First-principles data

When bronze-phase TiO2 (applied [001]–[010] shear of +0.75%) is calculated with PBEsol, the calculated VBM–CBM gap is 2.81 eV. When TiO2 (TiO2 (B), C2/m) is measured, the band gap is 3.0 eV (n-type).
We ran r2SCAN on RbSbO2 [C2/c, no. 15] and found that its calculated VBM–CBM gap is 2.56 eV.
We ran vdW-DF-cx on TiPtSi [F-43m] and found that its calculated VBM–CBM gap is 0.90 eV.
We ran r2SCAN on Fr2CuAgO4 [Amm2, no. 38] (under uniaxial strain of +2% in the [100] direction) and found that its calculated VBM–CBM gap is 1.31 eV.
When GeO2 [P21/c] (on the lattice of TiO2) is calculated with r2SCAN, the calculated VBM–CBM gap is 1.78 eV. As measured, unstrained GeO2 (rutile, P42/mnm) has a band gap of 4.68 eV (10 K, optical absorption).
We ran PBEsol on HfTa2Cu [P4/mmm, no. 123] and found that its calculated VBM–CBM gap is 0.00 eV.
We ran HSE06 on VNbC2 [R-3m, no. 166] and found that its calculated VBM–CBM gap is 0.00 eV.
We ran PBEsol on HfZn2Ga [F222, no. 22] and found that its calculated VBM–CBM gap is 0.00 eV.
We ran rev-vdW-DF2 on Sc6Ga2O [Fm-3m, no. 225] and found that its calculated VBM–CBM gap is 0.00 eV.
When ZnO ((10-10)-plane biaxial strain: -0.75%) is calculated with DD-r2SCANH, the calculated VBM–CBM gap is 3.35 eV. Measurements on unstrained ZnO (P63mc) find a band gap of 3.3 eV (298 K).
We ran r2SCAN+SOC on BaAgAuGa2 [Imm2] and found that its calculated VBM–CBM gap is 0.00 eV.
When LaPtGe2Si [I4mm, no. 107] (in the unit cell of LaNiGe2Si) is calculated with r2SCAN, the calculated VBM–CBM gap is 0.00 eV.